Q: What does DFT-PBEsol give for Li₂BaI₄ [P-42m]?
A: The calculated smallest direct gap is 3.789 eV.

Q: What does DFT-PBEsol give for YAlO₃ [R3m]?
A: The calculated smallest direct gap is 3.801 eV.

Task: estimate the hybrid DFT (HSE06) result for ScN [P6₃mc] (same cell size and shape as GaN).
Answer: calculated smallest direct gap 4.377 eV
In experiments on unstrained ScN (rock-salt, Fm-3m), the smallest direct gap is 2.1 eV.

Q: What does optB88-vdW give for α-quartz SiO₂ (at 4 GPa)?
A: The calculated smallest direct gap is 6.373 eV.
Measurements on SiO2 (P42/mnm) at ambient pressure find an optical gap of 8.75 eV (single crystal, 290 K, optical absorption threshold).

Task: estimate the HSE06@PBE result for Pb2TlNbO6 [Amm2].
Answer: calculated smallest direct gap 2.820 eV

Task: estimate the WC result for Ta₃VO₁₀ [Pm] (at 12 GPa).
Answer: calculated smallest direct gap 1.877 eV

Q: What does HSE06@PBE give for In3GaSe4 [P3m1]?
A: The calculated smallest direct gap is 0.952 eV.

Task: estimate the GLLB-SC result for wurtzite AlN (at 2.5 GPa).
Answer: calculated smallest direct gap 6.566 eV
In the lab, AlN (wurtzite, P63mc) at ambient pressure shows a band gap of 6.2 eV (298 K).

Q: What does PBE0 give for Li₂Cu₂NCl [Immm] (+0.5% (010) biaxial strain)?
A: The calculated smallest direct gap is 3.434 eV.

Task: estimate the rev-vdW-DF2 result for Li2Nb4O11 [C2/m] (at 12 GPa).
Answer: calculated smallest direct gap 2.455 eV

Q: What does DFT (r2SCAN) give for GeSi₁₁ [P3m1]?
A: The calculated smallest direct gap is 1.696 eV.

Task: estimate the GLLB-SC result for HCl phase III.
Answer: calculated smallest direct gap 9.821 eV

Task: estimate the DFT-PBE result for a nanosheet of AsSbSTe₂.
Answer: calculated smallest direct gap 0.951 eV

Task: estimate the DFT (r2SCAN) result for Hf₂ZrSnS₈ [I-42m].
Answer: calculated smallest direct gap 1.591 eV

Q: What does DFT (LDA) give for Mg3Zn2O5 [R-3m] (at 2 GPa)?
A: The calculated smallest direct gap is 2.457 eV.

Task: estimate the DFT-PBEsol result for AlC₂N [P222₁].
Answer: calculated smallest direct gap 0.501 eV

Task: estimate the hybrid DFT (HSE06) result for YScInN₃ [I4mm] (-3% (100) biaxial strain).
Answer: calculated smallest direct gap 1.576 eV

Task: estimate the WC result for Y₂Sc₃AlN₆ [C2/m] (at 10 GPa) (remark: doubtful: the gap is so narrow that the bands may be crossed or inverted).
Answer: calculated smallest direct gap 0.880 eV

Q: What does DFT-PBE give for Cs₄SnS₄ [P-43m] (under uniaxial strain of -0.75% in the [110] direction)?
A: The calculated smallest direct gap is 2.173 eV.

Task: estimate the PBE0@PBE result for K2SnBrClI4 [I4mm].
Answer: calculated smallest direct gap 2.003 eV

Q: What does DFT-PBE give for W₂SSe₃ [P2/m] (+2% (001) biaxial strain)?
A: The calculated smallest direct gap is 1.258 eV.

Q: What does DFT (r2SCAN) give for In₂GaP₃ [Imm2] (under uniaxial strain of -0.8% in the [001] direction)?
A: The calculated smallest direct gap is 1.307 eV.

Task: estimate the rSCAN result for HfZr₃O₈ [P-4m2] (+3% biaxial (001) strain at constant perpendicular cell length).
Answer: calculated smallest direct gap 4.219 eV

Task: estimate the PBEsol+D3 result for MgIn₂S₂Se₂ [C2].
Answer: calculated smallest direct gap 1.480 eV